[PBEsol] GaAsP2, nanosheet (remark: doubtful): ionization potential = 5.43 eV
[PBE] Zr2PtS3Se3, sheet (remark: doubtful): mean electron mass = 0.42 electron masses
[PBEsol] Sn3Se2Te [P-3m1], +1.5% biaxial strain in the (0001) plane, other dimensions held: lowest optical phonon at the zone centre (negative if imaginary) = -25.57 cm⁻¹
[PET-MAD-S 1.6+D3(BJ) (machine-learned potential)] trigonal ordered Hg0.5Mg0.25Zn0.25S [P3m1], P3m1 order with 30% unlike pairs: energy relative to the P3m1 order with 40% unlike pairs = 0.313 meV/atom
[rSCAN] trigonal InGaNAs [P3m1], +2% biaxial strain in the (0001) plane: calculated band gap = 0.00 eV
[r2SCAN] CsCu2Cl3 [Cmcm], +1.6% biaxial strain in the (001) plane, other dimensions held: mean electron mass = 0.43 electron masses
[HSE06] rhombohedral ordered InP0.8As0.2 [R3m], +2.25% shear strain between [0001] and [1-100]: calculated smallest direct gap = 1.034 eV
[revPBE] SnS [Fm-3m], on the lattice of GeS (remark: doubtful: the gap is so narrow that the bands may be crossed or inverted): calculated smallest direct gap = 0.460 eV [experiment: unstrained SnS (orthorhombic, Pnma): smallest direct gap = 1.3 eV (bulk)]
[LDA (VWN)] monoclinic MoReS4 [Cm], +2.4% uniaxial strain along [010]: density of states within about 0.2 eV of the Fermi level = 0.502 states/eV per atom
[PBE] monoclinic Hf2WVO8 [C2/m], -1% biaxial strain in the (001) plane: longest distance from W to its first shell of neighbours = 2.001 Å, strain normal to the (001) plane = 1.223 %
[LDA] cubic MoCoSi [F-43m], on the lattice of HfCoSi: net moment = 0.18 μB per atom
[PBE] Ru4PtCu4Al3 [Cm]: lattice constant a = 8.189 Å, lattice constant b = 4.773 Å, lattice constant c = 8.496 Å, density = 9.555 g/cm³, mean distance to the nearest neighbour = 2.429 Å, β of the conventional cell = 102.0 °
[r2SCAN] orthorhombic CaCo2O4 [Pnma], +1% uniaxial strain along [100]: lattice constant a = 8.868 Å, lattice constant b = 2.902 Å, lattice constant c = 10.23 Å, density = 5.599 g/cm³, mean distance to the nearest neighbour = 1.972 Å, shortest distance from Ca to its first shell of neighbours = 2.325 Å [experiment: CaCo2O4 (Pnma): a = 8.789, b = 2.901, c = 10.282 Å (powder X-ray diffraction, on the paper's own axes)]
[SCAN] tetragonal Mo2Co [I4/mcm], on the lattice of Ta2Co: density of states within about 0.2 eV of the Fermi level = 1.050 states/eV per atom
[PBE+D3] NaCl-type silver iodide, +1.6% biaxial strain in the (001) plane: energy relative to the unstrained cell = 3.188 meV/atom, mean in-plane stress, positive in tension = 1.054 GPa
[r²SCAN+D3(BJ)] hexagonal ordered Nb0.5Ta0.5MoS4 [P-6m2] (remark: doubtful): density of states within about 0.4 eV of the Fermi level = 0.329 states/eV per atom
[PBE] orthorhombic ordered Zr0.25Hf0.5Ti0.25Si [Pmm2]: calculated band gap = 0.00 eV
[PBE+D3(BJ)] ScSbSe2Te [R3m]: lattice constant a = 3.978 Å, lattice constant c = 57.67 Å, density = 5.701 g/cm³, mean distance to the nearest neighbour = 2.817 Å
[PBE+D3(BJ)] orthorhombic AlGaNAs [Pmm2]: energy of formation = -0.38 eV per atom
[MACE-MPA-0 (machine-learned potential)] hexagonal ZnIn2GeO6 [P-6m2]: volume = 12.5 Å³ per atom
[PET-OMAD-S (machine-learned potential)] monoclinic zirconium disulfide [P21/c]: volume = 19.8 Å³ per atom
[PBEsol] Sn2ZrSe6, sheet: ionization potential = 5.85 eV
[PBEsol] fluorite-type Al2Cu, +1% biaxial strain in the (111) plane: density of states within about 0.2 eV of the Fermi level = 0.283 states/eV per atom, mean Fermi velocity = 11.32 10⁵ m/s, energy relative to the unstrained cell = 1.825 meV/atom, mean in-plane stress, positive in tension = 2.075 GPa
[r2SCAN] NiAg11Sn3Sb [Pm]: shortest distance from Sb to its first shell of neighbours = 2.648 Å, longest distance from Sb to its first shell of neighbours = 3.240 Å
[PBE+rVV10L] Pt2Ni2GeSi3 [Pm]: density of states within about 0.2 eV of the Fermi level = 0.242 states/eV per atom
[SevenNet-l3i5 (machine-learned potential)] rock-salt ScN [Fm-3m], -0.8% uniaxial strain along [110]: volume = 11.4 Å³ per atom [experiment: unstrained ScN (Fm-3m): volume = 11.39 Å³/atom (diffraction)]
[r2SCAN] hexagonal YbMg2 [P63/mmc]: density of states within about 0.4 eV of the Fermi level = 0.612 states/eV per atom
[PBEsol] orthorhombic ordered MoGe0.5Si1.5 [Amm2], on the lattice of Ta2GeSi3: mean distance to the nearest neighbour = 2.656 Å, mean distance from the Mo site to its 10 nearest neighbours = 2.698 Å
[PET-MAD-S 1.6 (machine-learned potential)] hexagonal SrCuSb [P63/mmc], +2% uniaxial strain along [0001], other dimensions held: energy relative to the unstrained cell = 2.246 meV/atom, uniaxial stress, positive in tension = 1.511 GPa
[optB88-vdW] rock-salt ZrN [Fm-3m]: volume = 12.1 Å³ per atom [experiment: volume = 11.99 Å³/atom (diffraction)]
[PBE] Ti5FeSn3 [P63/mcm]: lattice constant a = 8.253 Å, lattice constant c = 5.472 Å
[PBEsol] rhombohedral Ga5AlN6 [R3], -0.8% biaxial strain in the (0001) plane: hole mass (harmonic mean over directions) = 0.524 m_e, energy relative to the unstrained cell = 2.065 meV/atom, mean in-plane stress, positive in tension = -3.580 GPa